First-principles data

TaRuIrAl (space group Pmmm); MACE-MPA-0 (machine-learned potential); bulk modulus 280 GPa
zircon-type yttrium orthovanadate, [001] axis strained uniaxially by +0.5%; r2SCAN meta-GGA; volume 13.4 Å³/atom; vs experiment: unstrained YVO4 (I41/amd): volume 13.28 Å³/atom (diffraction)
A-type yttrium oxide, [1-100] axis strained uniaxially by +1.5%; HSE06 hybrid DFT; calculated band gap 5.69 eV; vs experiment: unstrained Y2O3 (Ia-3): band gap 5.7 eV
ordered Cd0.75Zn0.25S0.75Te0.25 (space group Pm), under biaxial strain of -1% in the (010) plane; MACE-MPA-0+D3(BJ) (machine-learned potential); volume 25.7 Å³/atom
cubic titanium disulfide; HSE06 hybrid DFT; volume 19.5 Å³/atom; vs experiment: TiS2 (C2/m): volume 39.12 Å³/atom (diffraction)
CrRu2In (space group R-3m); DFT-LDA (remark: not the ground state); net magnetic moment 0.00 μB/atom
ordered Ga0.4Al0.6P (space group C2); DFT (PBEsol); bulk modulus 86 GPa
SrCuPb (space group I4_1md); r2SCAN+SOC; volume 27.6 Å³/atom
hexagonal vanadium disilicide; r2SCAN meta-GGA; density 4.746 g/cm³; mean distance to the nearest neighbour 2.472 Å; lattice constant a 4.532 Å; lattice constant c 6.321 Å; shortest distance from V to another atom 2.489 Å; vs experiment: density 4.63 g/cm³ (C40), a = 4.562 Å (hexagonal)
HfTi2Cr (space group Immm); AM05; density of states within about 0.2 eV of the Fermi level 1.188 states/eV per atom; mean Fermi velocity 2.606 10⁵ m/s
Al4GaNPAs3 (space group Cm); r2SCAN meta-GGA; lattice constant a 12.61 Å; lattice constant b 3.843 Å; lattice constant c 9.322 Å; density 3.811 g/cm³; mean distance to the nearest neighbour 2.218 Å; β of the conventional cell 120.4 °
YAgSn2S4 (space group P2/m); TM; volume 22.6 Å³/atom
Mg3S2Se (space group Cc); DFT (PBEsol); formation energy -1.35 eV/atom
Zr2Ge (space group I4/mcm); rev-vdW-DF2; lowest optical phonon at the zone centre (negative if imaginary) 123.2 cm⁻¹
MgPd5 (space group Cmmm), under biaxial strain of +2.4% in the (001) plane; PET-MAD-S 1.6 (machine-learned potential) (remark: without LO-TO splitting); highest zone-center phonon frequency 262 cm-1
In2MnZnF6 (space group Fm-3m), under biaxial strain of +1% in the (110) plane; DFT (PBEsol) (remark: without LO-TO splitting); highest zone-center phonon frequency 449 cm-1